DFT results

[EAM (force field)] Ag1 Al1 (space group Pmmn, no. 59) (remark: doubtful: it relaxed to a cell whose proportions differ from the given one's by over 8%): volume per atom = 16.7 Å3/atom [experimental value: Ag1 Al1 (R-3m): volume = 17.18 Å³/atom (diffraction)]
[LC-ωPBE] LuSb2O4Cl (space group P4/mmm), +2.4% biaxial strain in the (100) plane, other dimensions held: calculated smallest direct gap = 7.066 eV
[PET-MAD-S 1.6 (machine-learned potential)] Au3 Cu5 (space group Cmmm, no. 65) (remark: without LO-TO splitting): highest Γ-point phonon frequency = 201 cm^-1
[DFT-r2SCAN] Ag1 In1 Se1 Te1 (space group I2₁2₁2₁, no. 24): ΔHf = -0.44 eV per atom
[HISS] Hf1 S2 Se4 Zr2 (space group P3m1, no. 156), using the Zr₂PtS₂Se₄ cell parameters: calculated electronic band gap = 1.21 eV
[DFT-r2SCAN] Heusler TiPd₂Sn: volume per atom = 16.6 Å3/atom
[rMS-RPBEl] Al1 Ce1 Ga1 Zn2 (space group Imm2, no. 44) (remark: doubtful: it includes the strain energy of another functional's geometry): ΔHf = -0.42 eV per atom
[DD-RSH-CAM] Ag1 Br6 Ge1 Tl1 (space group P312, no. 149): calculated electronic band gap = 2.28 eV